{"compound": "BaNiPF", "space_group": "P4/nmm, no. 129", "system": "(001) biaxial strain, ε = +0.8%", "method": "DFT (r2SCAN)", "lattice constant a [Å]": 4.098, "c-axis length [Å]": 8.985, "volumetric mass density [g/cc]": 5.413, "mean NN distance [Å]": 2.439, "min. P–1NN distance [Å]": 2.264, "maximum first-shell P–neighbour separation r_max [Å]": 2.264}
{"compound": "CdSnTeO6", "space_group": "P312, no. 149", "method": "hybrid DFT (HSE06)", "lattice constant a [Å]": 5.271, "c-axis length [Å]": 4.847, "volumetric mass density [g/cc]": 6.475, "mean NN distance [Å]": 1.988}
{"compound": "MgBi2O4", "space_group": "C2/m", "method": "DFT (r2SCAN)", "lattice constant a [Å]": 10.31, "lattice constant b [Å]": 3.365, "c-axis length [Å]": 6.701, "volumetric mass density [g/cc]": 7.994, "mean NN distance [Å]": 2.100, "lattice angle β of the conventional cell [degrees]": 115.2}
{"compound": "BaMgF4", "space_group": "Cmc2_1, no. 36", "method": "DFT (r2SCAN)", "lattice constant a [Å]": 4.124, "lattice constant b [Å]": 14.48, "c-axis length [Å]": 5.820, "volumetric mass density [g/cc]": 4.542, "mean NN distance [Å]": 2.077, "measured": "a = 4.129, b = 14.513, c = 5.818 Å (295 K, powder X-ray diffraction, on the paper's own axes), density = 4.539 g/cm³ (orthorhombic, 293 K, X-ray density)"}
{"compound": "Zr3Ti6CN2", "space_group": "C2/m, no. 12", "system": "(001) biaxial strain, ε = +0.8%", "method": "DFT (r2SCAN)", "lattice constant a [Å]": 7.771, "lattice constant b [Å]": 8.642, "c-axis length [Å]": 5.573, "volumetric mass density [g/cc]": 5.346, "mean NN distance [Å]": 2.132, "min. C–1NN distance [Å]": 2.083}
{"compound": "Cs3AuI2", "space_group": "I4/mmm", "method": "DFT (r2SCAN)", "lattice constant a [Å]": 5.417, "c-axis length [Å]": 22.86, "volumetric mass density [g/cc]": 4.205, "mean NN distance [Å]": 3.763}
{"compound": "WMo2O8", "space_group": "P-3m1, no. 164", "method": "r2SCAN+rVV10", "lattice constant a [Å]": 5.637, "c-axis length [Å]": 6.020, "volumetric mass density [g/cc]": 5.049, "mean NN distance [Å]": 1.787}
{"compound": "ordered AlP0.25As0.75", "space_group": "R3m, no. 160", "system": "at p = 6 GPa", "method": "DFT (r2SCAN)", "lattice constant a [Å]": 3.891, "c-axis length [Å]": 38.13, "volumetric mass density [g/cc]": 3.623, "mean NN distance [Å]": 2.371, "min. P–1NN distance [Å]": 2.325, "maximum first-shell P–neighbour separation r_max [Å]": 2.358}
{"compound": "AgGaSe2", "space_group": "P-4m2, no. 115", "system": "under uniaxial strain of +1.6% in the [110] direction", "method": "DFT (r2SCAN)", "lattice constant a [Å]": 3.966, "c-axis length [Å]": 6.328, "volumetric mass density [g/cc]": 5.599, "mean NN distance [Å]": 2.491, "min. Ag–1NN distance [Å]": 2.638, "maximum first-shell Ag–neighbour separation r_max [Å]": 2.638, "measured": "unstrained AgGaSe2 (chalcopyrite, I-42d): density = 5.84 g/cm³ (X-ray)"}
{"compound": "InAl3N2As2", "space_group": "P3m1", "system": "+1% biaxial strain in the (11-20) plane", "method": "DFT (PBEsol)", "lattice constant a [Å]": 3.663, "c-axis length [Å]": 12.25, "volumetric mass density [g/cc]": 4.400, "mean NN distance [Å]": 2.162, "min. N–1NN distance [Å]": 1.885, "maximum first-shell N–neighbour separation r_max [Å]": 2.200}
{"compound": "Ga2AlAs3", "space_group": "I-4m2, no. 119", "system": "at p = 1.5 GPa", "method": "DFT (r2SCAN)", "lattice constant a [Å]": 3.989, "c-axis length [Å]": 16.86, "volumetric mass density [g/cc]": 4.842, "mean NN distance [Å]": 2.438, "min. Ga–1NN distance [Å]": 2.439, "maximum first-shell Ga–neighbour separation r_max [Å]": 2.443}
{"compound": "Fr3At2IBr3Cl3", "space_group": "Cm, no. 8", "method": "DFT (r2SCAN)", "lattice constant a [Å]": 17.67, "lattice constant b [Å]": 6.606, "c-axis length [Å]": 8.765, "volumetric mass density [g/cc]": 5.303, "mean NN distance [Å]": 2.932, "lattice angle β of the conventional cell [degrees]": 107.0}